Ca3MnNiO6 (R-3c, No. 167), neutral O_i, 44-atom host supercell, chemical potentials taken from the elemental phases by DFT-PBEsol (remark: not the ground state) → formation energy 1.19 eV
MnCoGe (Pnma, No. 62), (001)-oriented surface, 14.0 Å slab by DFT-PBEsol → ⟨d_NN⟩ 2.374 Å, height difference between the highest and lowest nuclei in the film 12.82 Å, min. internuclear distance 2.257 Å
Ga3SiCN3 (Pm, No. 6) by DFT-PBEsol → calculated widest gap in the density of states around E_F 2.545 eV, calculated highest occupied to lowest unoccupied eigenvalue gap 2.545 eV
ZnAl2SiAs4 (I-42m) by rSCAN → hole effective mass (harmonic mean over directions) 0.256 m0
MgC2O4 (P21/c), neutral Cu interstitial, 28-atom cell by DFT-PBEsol → calculated widest gap in the density of states around E_F 1.564 eV, calculated highest occupied to lowest unoccupied eigenvalue gap 0.000 eV
Pt3Ni4 (R-3m, No. 166), (11-20)-oriented surface, 6.6 Å slab by DFT (r2SCAN) → density of states N(E) averaged over approximately E_F ± 0.2 eV 0.949 states/eV per atom, spin polarization ratio near the Fermi energy -38.67 %, highest spin magnetic moment among all atomic sites 1.158 μ_B
Ti2Cr2C3 (C2/m, No. 12), (110)-oriented surface, 11.3 Å slab by HSE12s → calculated energy band gap 0.00 eV
SnNb2MoS8 (P3m1, No. 156), neutral V_S (site 1 of 8), 36-atom host supercell, chemical potentials taken from the elemental phases by rVV10 → formation energy 2.38 eV
Zr4AlAs (P4/mcc, No. 124), (101)-oriented surface, 4.2 Å slab by hybrid DFT (HSE06) → work function φ 3.73 eV
In2Ga2N3As (P3m1, No. 156), (11-20)-oriented surface, 7.1 Å slab by hybrid DFT (HSE06) → electron affinity (EA) 4.29 eV
NiAs-type PtSn (P63/mmc) by DFT-PBEsol → atomic volume 20.0 A^3/atom [measured: volume = 19.78 Å³/atom (diffraction)]
Ti5Ir3 (P63/mcm, No. 193), neutral N_i, 32-atom host supercell, chemical potentials taken from the elemental phases by DFT (r2SCAN) → formation energy -3.65 eV